Calculated properties

formula; space group; case; experiment; functional; remark; result
wurtzite AlN; P63mc; -; band gap = 6.2 eV (wurtzite, 298 K); r2SCAN; -; calculated band gap 4.88 eV
CsRbIn2I6; Cm; -; -; PET-OMAD-S+D3(BJ) (machine-learned potential); -; "Voigt–Reuss–Hill shear modulus 2.77 GPa; Young's modulus (Voigt–Reuss–Hill average) 7.55 GPa; ν_VRH 0.363; longitudinal wave velocity of the polycrystalline aggregate 1.676 km/s; transverse acoustic velocity vT in polycrystalline form 0.778 km/s; θD from elastic constants 73.97 K"
Ti4C2SSe; P-6m2; -; -; LDA; -; formation energy -1.33 eV/atom
La2GaSi2; P4/mbm; -; -; PBEsol; doubtful: the k-mesh, or the interpolation on it, may be too coarse; density of electronic states g(E) within roughly 0.2 eV on either side of the Fermi level 0.494 states/eV per atom
gallium monosulfide (GaS); R-3m; uniaxial [11-20] strain of -3%; "unstrained GaS (3-layer polytype, R-3m): a = 3.605, c = 23.45 Å (powder X-ray diffraction); unstrained GaS (hexagonal (lamellar), P63/mmc): density = 3.86 g/cm³"; r²SCAN+D3(BJ); -; "cell length c 23.27 Å; calculated density 4.005 g/cc; average nearest-neighbor distance 2.311 Å; shortest S nearest-neighbour distance 2.311 Å; longest S bond length in the first coordination shell 2.330 Å; avg. transverse strain εT 0.569 %"
Mo6GeSi2; P-62m; -; -; PET-OMat-S (machine-learned potential); -; bulk modulus B 227 GPa
PbB2HfS6; R-3; -; -; LDA; -; reciprocal of the direction-averaged inverse hole effective mass 0.532 m_0
Ga2Al5P7; Imm2; -; -; PBEsol; -; average volume per atom 20.4 Å³ per atom
CaZnGa2Al; I-4m2; -; -; HISS; -; bulk modulus B 66 GPa
TiZrMoSi6; P2; -; -; vdW-DF-cx; doubtful: it includes the strain energy of another functional's geometry; formation energy -0.58 eV/atom
TiNi5; Cmmm; uniaxial [001] strain of -1%; -; r2SCAN; -; "cell length a 3.543 Å; b-axis lattice constant 10.61 Å; cell length c 3.527 Å; calculated density 8.554 g/cc; average nearest-neighbor distance 2.471 Å; shortest Ni nearest-neighbour distance 2.448 Å"
Ti3GeO8; Pmmm; -; -; r²SCANh; -; calculated min. direct gap 2.756 eV
TaZn7; Fm-3m; -; -; PBEsol; -; average volume per atom 14.6 Å³ per atom
Cs2MoOBr5; I4mm; biaxial ε∥ = +1.5%, (001) plane; -; PBEsol+U; -; total magnetic moment per atom 0.11 μ_B/atom
L12 ZrAl3; Pm-3m; on the lattice of ZrPt3; -; r2SCAN; without LO-TO splitting; highest Γ-point phonon frequency 360 cm⁻¹
PbCd2SeTe2; Cm; uniaxial [010] strain of -1.5%; -; r2SCAN; -; calculated min. direct gap 1.906 eV